Simulation summary

Calculations on TiZrBa2O6 (P4mm) (+1% uniaxial strain along [100]) with HSE03 yield a calculated energy band gap of 3.77 eV. Experimentally, unstrained TiZrBa2O6 (alloy, Pm-3m) has a band gap of 3.3 eV (diffuse reflectance). With GGA-PBE, we obtain for BiPbAg2Ca4 (R-3m) a ΔHf of -0.56 eV/atom. Calculations on Zn3S2Se (P3m1) (+1.5% biaxial strain in the (0001) plane) with r2SCAN meta-GGA yield a volume of 21.0 Å³ per atom. Calculations on TiMnO3 (R3c) (+3% biaxial strain in the (0001) plane, other dimensions held) with GGA-PBE (remark: doubtful) yield a harmonic average of the effective mass of holes over crystal directions of 5.282 m0. Calculations on Zn4CdAu2Pt (R-3m) with GGA-PBE yield a density of states N(E) averaged over approximately EF ± 0.2 eV of 0.264 states/eV per atom. With GGA-PBEsol, we obtain for Cd3Se4 (C2/m) a volume of 24.6 Å³ per atom. Calculations on Ti2SrBaO6 (Fm-3m) with DFT-LDA yield a calculated energy band gap of 1.78 eV. Measurements on Ba0.5Sr0.5TiO3 (alloy, Pm-3m) find an optical gap of 3.2 eV (film, spin-coated at 8000 rpm on Si, annealed at 850 C, Tauc plot from reflectance). Calculations on Zr2SrBaO6 (Pmm2) with PBEsol0 yield a calculated minimum direct band gap of 5.843 eV. Calculations on Al3Ir (P-6m2) with GGA-PBE yield a density of states N(E) averaged over approximately EF ± 0.2 eV of 0.400 states/eV per atom. With r2SCAN meta-GGA, we obtain for Nb3ZrO8 (Cmmm) (+3.6% biaxial strain in the (010) plane) a calculated energy band gap of 0.00 eV. Calculations on Al3Cu (Pm-3m) with PET-MAD-S 1.6 (machine-learned potential) yield a Hill-averaged shear modulus GH of 43.77 GPa, a Young's modulus (Voigt–Reuss–Hill average) of 114.5 GPa, an elastic stiffness coefficient c11 of 169.9 GPa, an elastic stiffness coefficient c12 of 64.31 GPa, an elastic stiffness coefficient c44 of 38.60 GPa and a Voigt-Reuss-Hill Poisson ratio ν_VRH of 0.308. With rigid-ion Morse (force field), we obtain for Ba2SrTi3O9 (Cmmm) (+0.5% biaxial strain in the (001) plane) a volume of 12.6 Å³ per atom. Calculations on HfSSe (P3m1) with optB88-vdW yield a Hill-averaged shear modulus GH of 25.45 GPa, a Young's modulus (Voigt–Reuss–Hill average) of 62.65 GPa, an elastic stiffness coefficient c11 of 133.9 GPa, an elastic stiffness coefficient c12 of 27.28 GPa and an elastic stiffness coefficient c13 of 11.30 GPa. Calculations on Mn2LiO3 (C2/c) (+3% biaxial strain in the (100) plane) with GGA-PBEsol (remark: not the ground state) yield a density of states N(E) averaged over approximately EF ± 0.4 eV of 0.388 states/eV per atom, a spin polarisation near the Fermi level of 11.15 %, a maximum local spin moment of 3.565 μ_B and an average in-plane stress (tensile positive) of 6.671 GPa. With GFN1-xTB (tight binding), we obtain for a two-dimensional (2D) nanosheet of PtSSe (+1.2% biaxial strain in its plane) a ΔE vs. the undeformed cell of 2.559 meV/atom and an average in-plane stress σ2D (+ tensile, − compressive) of 0.861 N/m. Calculations on a two-dimensional (2D) nanosheet of TaWS2Te2 with GGA-PBEsol (remark: without LO-TO splitting) yield a top zone-centre optical mode of 342 cm-1.